Calculations on CoPd2Be3 (P4/mmm) with r2SCAN meta-GGA yield a volume of 10.2 Å³/atom. Calculations on LiBeAs (P63mc) with r2SCAN meta-GGA yield a volume of 13.4 Å³/atom. Measurements on LiBeAs (P4/nmm) find a volume of 14.57 Å³/atom (diffraction). With DFT (PBE), we obtain for Li2CuSi (F-43m) a volume of 12.4 Å³/atom. Calculations on La3Y3FeSb2 (P-62m) with r2SCAN meta-GGA yield a volume of 30.4 Å³/atom. Calculations on RbLi3TiO4 (I4/m) with r2SCAN meta-GGA yield a volume of 12.3 Å³/atom. Calculations on MgSiF6 (Fm-3m) with r2SCAN meta-GGA yield a volume of 12.2 Å³/atom. With r2SCAN meta-GGA, we obtain for Ti2MoAl (Fm-3m) a volume of 15.9 Å³/atom. Calculations on zincblende BeS with r2SCAN meta-GGA yield a volume of 14.4 Å³/atom. With r2SCAN meta-GGA, we obtain for RbNaMg3O4 (Cm) a volume of 13.8 Å³/atom. Calculations on LiYTiO4 (P4/nmm) with r2SCAN meta-GGA yield a volume of 11.4 Å³/atom. With r2SCAN meta-GGA, we obtain for NaMn4SbSe3 (Imm2) a volume of 25.1 Å³/atom. Calculations on TlRuF6 (R-3m) with r2SCAN meta-GGA yield a volume of 16.1 Å³/atom. Calculations on CsMn2F5 (Pmmm) with r2SCAN meta-GGA yield a volume of 15.1 Å³/atom. Calculations on Gd2MnO5 (C2/m) with DFT (PBE) yield a volume of 13.3 Å³/atom. Calculations on ScBN2 (R-3m) with r2SCAN meta-GGA yield a volume of 11.7 Å³/atom. With r²SCAN+U+rVV10, we obtain for MnCl2·2H2O (C2/m) a volume of 12.6 Å³/atom. As measured, it has a volume of 13.22 Å³/atom (diffraction). With r²SCAN+rVV10, we obtain for TaCI (C2/m) a volume of 19.5 Å³/atom. With r²SCAN+U, we obtain for FePO4 (I-4) a volume of 16.6 Å³/atom. In the lab, FePO4 (P3121) shows a volume of 13.62 Å³/atom (173 K, diffraction). With r2SCAN meta-GGA, we obtain for CsHgClF2 (I4/mcm) a volume of 23.6 Å³/atom. Calculations on V2O3 (I41/amd) with DFT (PBE) yield a volume of 40.5 Å³/atom. Experiment gives V2O3 (R-3c) a volume of 9.86 Å³/atom (diffraction). With r2SCAN meta-GGA, we obtain for quaternary Heusler MnFeCoGa a volume of 12.1 Å³/atom. With r2SCAN meta-GGA, we obtain for Li3Zn2PN4 (I-42m) a volume of 9.4 Å³/atom. With r2SCAN meta-GGA, we obtain for LaHg2F7 (Immm) a volume of 13.8 Å³/atom. With r²SCAN+U, we obtain for BaCo2O4 (C2) a volume of 15.7 Å³/atom. With r²SCAN+rVV10, we obtain for RbKIF2 (I4/mmm) a volume of 24.9 Å³/atom. Calculations on Eu2(SO4)F2 (C2) with r2SCAN meta-GGA yield a volume of 14.8 Å³/atom. With optB86b-vdW, we obtain for 1T-ZrS2 (P-3m1) a volume of 22.5 Å³/atom. With r2SCAN meta-GGA, we obtain for Ti3CuO (Cmcm) a volume of 13.0 Å³/atom. With r²SCAN+U, we obtain for GaVO3 (R3c) a volume of 10.0 Å³/atom. With r2SCAN meta-GGA, we obtain for ScZnAl (P63mc) a volume of 17.9 Å³/atom. Calculations on BaGd2PtO5 (P4/mbm) with DFT (PBE) yield a volume of 14.7 Å³/atom. Experimentally, it has a volume of 14.40 Å³/atom (diffraction). Calculations on Tb2TaB6 (P6/mmm) with DFT (PBE) yield a volume of 11.0 Å³/atom.